Simulation summary

crystal & space group & case & theory & remark & result & expt. \\
\hline
KIrF6 & - & (11-20) film, about 8 Å thick (on the ordered crystal's own axes), with Br for the outermost F & optPBE-vdW & - & ionization energy 6.07 eV & - \\
ordered AlAs$_{0.375}$Sb$_{0.625}$ & Pm, #6 & P replacing Sb (site 2 of 4), on 1 of 20 sublattice sites & r2SCAN & - & substitution energy -0.68 eV & - \\
GeSi$_5$(010) & P2$_1$/m, #11 & H-terminated 7.7 Å slab & SevenNet-0 (machine-learned potential) & - & surface energy relative to the bulk and H2 molecules 0.029 J/m² & - \\
MgAgBi & F-43m & - & PBEsol & - & bulk modulus 59 GPa & - \\
ordered MnCoSi$_{0.5}$Ge$_{0.5}$ & P$\bar{6}$m2, #187 & - & PBEsol & - & volume 11.3 Å³ per atom & - \\
ordered Al$_{0.75}$Ga$_{0.25}$Se$_{0.5}$S$_{0.5}$ & Cm, #8 & - & SCAN+rVV10 & - & volume 24.2 Å³ per atom & - \\
Zr4PtGa & P4/mcc & (101) surface, 6.3 Å film & r2SCAN & - & density of states within about 0.2 eV of the Fermi level 1.159 states/eV per atom & - \\
Zr$_2$GaSe$_4$ & P2/m, #10 & - & PBEsol & - & density of states within about 0.4 eV of the Fermi level 0.345 states/eV per atom & - \\
Hf$_4$SiN$_3$ & P6$_3$/mmc, #194 & - & HSE06 & doubtful: the k-mesh, or the interpolation on it, may be too coarse & density of states within about 0.4 eV of the Fermi level 0.312 states/eV per atom & - \\
α-BaCu$_2$Se$_2$(001) & - & 10.6 Å thin film & HSE06 & - & surface energy 0.57 J/m² & - \\
ScNbSi(100) & P4/nmm, #129 & 7.7 Å thin film & PBEsol & - & density of states within about 0.2 eV of the Fermi level 1.121 states/eV per atom & - \\
Zn$_3$Al & I4/mmm, #139 & neutral Zn vacancy (site 1 of 2), Zn-rich limit, 32-atom supercell & PBEsol & - & formation energy 0.48 eV & - \\
Ta$_4$SiC$_2$ & Cmcm, #63 & neutral H interstitial defect, 42 atoms per supercell & PBEsol & - & density of states within about 0.4 eV of the Fermi level 0.371 states/eV per atom & - \\
Sr2Sn3O8 & C2/m & (110) surface, 16.7 Å film & PBEsol & - & electron affinity 3.54 eV & - \\
Pd$_3$Al(101) & I4/mcm, #140 & 8.9 Å thin film & HSE06 & - & theoretical band gap 0.00 eV & - \\
LaHfSbO$_6$(11$\bar{2}$0) & P312, #149 & 5.4 Å thin film & HSE06 & - & ionization energy 7.70 eV & - \\
CoPd$_5$(100) & Cmmm, #65 & 7.6 Å thin film & PBEsol & - & mean distance to the nearest neighbour 2.596 Å; distance between the film's outermost nuclei 5.726 Å; shortest distance between two atoms 2.524 Å & - \\
Hf$_3$Ti$_2$W$_3$C$_4$ & P3m1, #156 & neutral Hf vacancy (site 2 of 3), pure-element reservoirs, 48-atom supercell & r2SCAN & - & formation energy 4.48 eV & - \\
europium thiosilicate & P2$_1$/m, #11 & Lu replacing Eu (site 2 of 2), x_Lu = 25% & PBEsol+SOC & doubtful & net spin moment of the cell 20.57 μB; largest spin moment on one atom 6.565 μB; largest orbital moment on one atom, in size 0.303 μB & - \\
Y$_3$As$_2$Bi(10$\bar{1}$0) & P$\bar{3}$m1, #164 & 3.6 Å thin film & r2SCAN & - & surface energy 1.41 J/m² & - \\
PdIrTe$_3$ & Cmc2$_1$, #36 & - & HSE06 & doubtful: it includes the strain energy of another functional's geometry & formation energy -0.43 eV per atom & - \\
CsLiFeS$_2$ & Cmme, #67 & - & HSE06 & - & net spin moment of the cell 24 μB; largest spin moment on one atom 3.516 μB & - \\
uranyl chloride & R$\bar{3}$m, #166 & - & HSE06+D3(BJ) & doubtful & hole mass (harmonic mean over directions) 2.531 m_e & - \\
Y5Au2Sb & I4/mcm & In substituting for Au, 1 in 8 & HSE06 & - & density of states within about 0.4 eV of the Fermi level 0.570 states/eV per atom & - \\
Ti$_3$VCo$_4$(110) & P4/mmm, #123 & 8.3 Å thin film & PBEsol & - & work function 4.24 eV & - \\
Li$_2$ZnSiS$_4$(100) & I$\bar{4}$, #82 & 5.5 Å thin film & r2SCAN+D4 & - & electron affinity 2.75 eV & - \\
Bi2O2Te & I4/mmm & Hf substituting for Bi, 1 in 10 & PBEsol & - & density of states within about 0.4 eV of the Fermi level 0.178 states/eV per atom & - \\
TiTaNi$_2$Si$_4$ & Pmm2, #25 & - & SCAN+rVV10 & - & theoretical band gap 0.00 eV & - \\
ZrSnO$_4$(001) & C2/c, #15 & 3.8 Å thin film & HSE06 & - & mean distance to the nearest neighbour 2.039 Å; distance between the film's outermost nuclei 2.064 Å; shortest distance between two atoms 2.004 Å & - \\
NbTi$_5$Si$_6$ & Immm, #71 & - & r2SCAN & - & density of states within about 0.4 eV of the Fermi level 0.546 states/eV per atom & - \\
Na$_6$CoSe$_4$ & P6$_3$mc, #186 & neutral Se vacancy (7-fold site), 44 atoms per supercell & r2SCAN & doubtful: a label or description may not fit the structure that was computed & mean outward shift of the defect site's first shell of neighbours 0.326 Å & - \\
Mg2Ga & P63/mmc & - & r2SCAN+D4 & - & volume 20.1 Å³ per atom & Mg2Ga (P-62c): volume 20.15 Å³/atom (diffraction) \\